{"compound": "γ-InSe", "space_group": "R3m", "method": "r2SCAN+D3(BJ)", "V/N [Å^3/atom]": 29.5}
{"compound": "Sr3Si2As4", "space_group": "C2/c", "experimental value": "volume 26.78 Å³/atom (diffraction)", "method": "LAK", "V/N [Å^3/atom]": 27.9}
{"compound": "FeSi-type ruthenium monosilicide", "method": "LDA", "V/N [Å^3/atom]": 12.7}
{"compound": "Al2Cu3Pt3", "space_group": "R-3m", "method": "r2SCAN", "V/N [Å^3/atom]": 13.5}
{"compound": "gamma-cuprous chloride", "experimental value": "volume 19.90 Å³/atom (diffraction)", "method": "GFN1-xTB (tight binding)", "V/N [Å^3/atom]": 20.9}
{"compound": "ZnCu2Ni", "space_group": "P4/mmm", "system": "(001) plane strained biaxially by -1.6%", "experimental value": "unstrained ZnCu2Ni (P4/mmm): volume 12.01 Å³/atom (diffraction)", "method": "PBEsol", "V/N [Å^3/atom]": 11.3}
{"compound": "Mn3Cu3ZnAl5", "space_group": "P4mm", "system": "-0.8% uniaxial strain along [100]", "method": "PET-OMat-S (machine-learned potential)", "V/N [Å^3/atom]": 13.2}
{"compound": "ZrTiO4 (zirconium titanate)", "space_group": "Pmn21", "system": "(001) plane strained biaxially by -1%", "method": "rigid-ion Morse (force field)", "V/N [Å^3/atom]": 19.2}
{"compound": "TiGeSi2O8", "space_group": "P3m1", "method": "r2SCAN", "V/N [Å^3/atom]": 19.5}
{"compound": "TlF (thallous fluoride)", "space_group": "Pm-3m", "experimental value": "TlF (Pma2): volume 21.63 Å³/atom (diffraction)", "method": "PBE", "V/N [Å^3/atom]": 20.1}
{"compound": "Y2LuScO6", "space_group": "P3m1", "system": "-0.75% biaxial strain in the (0001) plane", "method": "PBE", "V/N [Å^3/atom]": 12.8}
{"compound": "ZrSiC2", "space_group": "P63mc", "method": "MACE-MPA-0 (machine-learned potential)", "V/N [Å^3/atom]": 13.3}
{"compound": "AlAg", "space_group": "R-3m", "method": "PBEsol", "V/N [Å^3/atom]": 16.2}
{"compound": "Nb2LiNaO6", "space_group": "R3", "method": "PET-OMAD-S+D3(BJ) (machine-learned potential)", "V/N [Å^3/atom]": 11.1}
{"compound": "VLaNaO4", "space_group": "I4mm", "method": "PET-OMat-S (machine-learned potential)", "V/N [Å^3/atom]": 13.1}
{"compound": "cotunnite (PbCl2)", "space_group": "Pnma", "system": "+2.4% biaxial strain in the (010) plane", "experimental value": "unstrained PbCl2 (Pnma): volume 25.91 Å³/atom (diffraction)", "method": "PET-OMat-S (machine-learned potential)", "V/N [Å^3/atom]": 29.1}
{"compound": "Pb2K2PSb", "space_group": "P3m1", "method": "PET-MAD-S 1.6 (machine-learned potential)", "V/N [Å^3/atom]": 34.5}
{"compound": "SnSi5C2", "space_group": "Cm", "method": "RPBE", "V/N [Å^3/atom]": 16.9}
{"compound": "Ga5P4Sb", "space_group": "Imm2", "method": "GFN1-xTB (tight binding)", "V/N [Å^3/atom]": 23.6}
{"compound": "PtBi2 (platinum dibismuthide)", "space_group": "P-3m1", "experimental value": "PtBi2 (Pa-3): volume 25.09 Å³/atom (diffraction)", "method": "PET-MAD-S 1.6 (machine-learned potential)", "V/N [Å^3/atom]": 27.4}
{"compound": "BN (boron nitride)", "space_group": "Fmm2", "experimental value": "BN (F-43m): volume 5.91 Å³/atom (diffraction)", "method": "rev-vdW-DF2", "V/N [Å^3/atom]": 9.0}
{"compound": "NaFeO2 (sodium ferrite)", "space_group": "C2/m", "experimental value": "NaFeO2 (Pna21): volume 13.60 Å³/atom (diffraction)", "method": "PBE", "V/N [Å^3/atom]": 10.9}
{"compound": "Al4GaInP6", "space_group": "C222", "system": "uniaxial [010] strain of +1.5%", "method": "SevenNet-l3i5 (machine-learned potential)", "V/N [Å^3/atom]": 21.8}
{"compound": "Nb2O5 (niobia)", "space_group": "P2/m", "experimental value": "Nb2O5 (C2/c): volume 11.91 Å³/atom (diffraction)", "method": "SevenNet-0 (machine-learned potential)", "V/N [Å^3/atom]": 14.4}